{"formula": "La6CoSi3", "sg": "C2/m", "xc": "DFT (r2SCAN)", "V/N [Å3/atom]": 27.8}
{"formula": "FeB-type HfSi", "xc": "DFT (r2SCAN)", "V/N [Å3/atom]": 16.9, "observed": "volume 16.97 Å³/atom (diffraction)"}
{"formula": "Sr2Fe3O6Cl", "sg": "P-421m", "xc": "DFT (r2SCAN)", "V/N [Å3/atom]": 18.7}
{"formula": "EuTaO2N", "sg": "Pmma", "xc": "DFT (r2SCAN)", "V/N [Å3/atom]": 13.1}